{"formula": "ordered Cd0.5Hg0.5S", "sg": "P3m1", "case": "(11-20) surface plane, 6.3 Å thin film", "xc": "PBE", "calculated direct band gap [eV]": 1.651}
{"formula": "wurtzite indium phosphide", "case": "(10-10) surface plane, 14.3 Å thin film", "expt.": "InP (P63mc): band gap 1.42 eV (nanostructure, 300 K, photoluminescence)", "xc": "PBE", "calculated direct band gap [eV]": 1.069}
{"formula": "ordered CdS0.5Se0.5", "sg": "P4/nmm", "case": "(100) surface plane, 4.0 Å thin film", "xc": "LDA", "calculated direct band gap [eV]": 0.795}
{"formula": "Ba2AgSb", "sg": "Fm-3m", "xc": "PBE", "remark": "doubtful: the gap is so narrow that the bands may be crossed or inverted", "calculated direct band gap [eV]": 0.473}